iridium hafnium tantalum oxide (IrHf2TaO8) (Cmm2, orthorhombic); TPSS; hole conductivity effective mass (directional harmonic mean) 1.745 m₀
cubic titanium dioxide (Fm-3m, cubic); PBE+U (remark: doubtful: it includes the strain energy of another functional's geometry); relative energy E_rel (reference: P6422 structure) 200.8 meV/atom
niobium nickel aluminum silicide (Nb8Ni2AlSi) (P422, tetragonal), at the lattice parameters of Nb8Ni2SnSi; PBEsol; density of states within about 0.4 eV of the Fermi energy 0.927 states/eV per atom
Ge2BiSbS5 (Cm, monoclinic), -1.5% uniaxial deformation along [001]; r2SCAN; lattice parameter a 12.30 Å; cell length b 5.517 Å; cell length c 8.564 Å; theoretical density 4.748 g/cm3; average nearest-neighbor distance 2.466 Å; minimum distance from Ge to its nearest neighbors 2.349 Å
hafnia (Pbca, orthorhombic), biaxially strained by +1.6% in the (001) plane; PBE; lattice parameter a 5.256 Å; cell length b 5.402 Å; cell length c 10.07 Å; theoretical density 9.777 g/cm3; average nearest-neighbor distance 2.105 Å; minimum distance from Hf to its nearest neighbors 2.060 Å; vs measured: HfO2 (Pbca): a = 5.06, b = 10.017, c = 5.228 Å (diffraction, on the paper's own axes); unstrained HfO2 (phase not stated): density = 10.108 g/cm³ (X-ray diffraction)
titanium lead carbide (TiPb2C3) (P3m1, trigonal); PBEsol; density of states within about 0.2 eV of the Fermi energy 0.556 states/eV per atom
ordered Sn0.5Ge0.5Se (Pmn21, orthorhombic), biaxially strained by +2.4% in the (010) plane; rev-vdW-DF2; E_strained − E_unstrained 6.635 meV/atom; average of the two in-plane principal stresses (tension taken as positive) 1.706 GPa
cobalt nickel oxide (CoNiO2) (P2/m, monoclinic), biaxially strained by +2.4% in the (100) plane; r2SCAN; maximum local spin moment 2.597 μ_B
AuHO (Aem2, orthorhombic), biaxially strained by -2.4% in the (100) plane; r²SCAN+D3(BJ); conduction-band effective mass 0.66 m₀
Mo (Im-3m); PBE; density of states within about 0.2 eV of the Fermi energy 0.633 states/eV per atom; avg. Fermi velocity vF 7.715 10⁵ m/s; Voigt–Reuss–Hill shear modulus 119.5 GPa; aggregate Young's modulus Y (VRH) 310.5 GPa; elastic tensor component C11 458.0 GPa; elastic tensor component C12 157.6 GPa; vs measured: shear modulus = 116 GPa (bcc), Young's modulus = 324 GPa (bcc), C11 = 460 GPa (single crystal, 293 K, ultrasonic), C12 = 163 GPa (body-centered cubic, quoted earlier experiment)
Ru5Ni intermetallic (P-6m2, hexagonal); LDA; density of states within about 0.2 eV of the Fermi energy 0.944 states/eV per atom
Hg4Zn4S7Se (P3m1, trigonal), -3% uniaxial deformation along [0001]; Stillinger-Weber (force field); E_strained − E_unstrained 5.905 meV/atom; uniaxial stress (tension positive) -2.642 GPa